According to MACE-MPA-0 (machine-learned potential), K3MoS4 (space group I-43m) has a volume of 29.9 Å3/atom.
Experimentally, unstrained LaAlO3 (Pm-3m) has a volume of 11.11 Å³/atom (diffraction). At the DFT-PBEsol level, cubic lanthanum aluminate (space group Pm-3m, No. 221) (-2% biaxial strain in the (001) plane) shows a volume of 10.4 Å3/atom.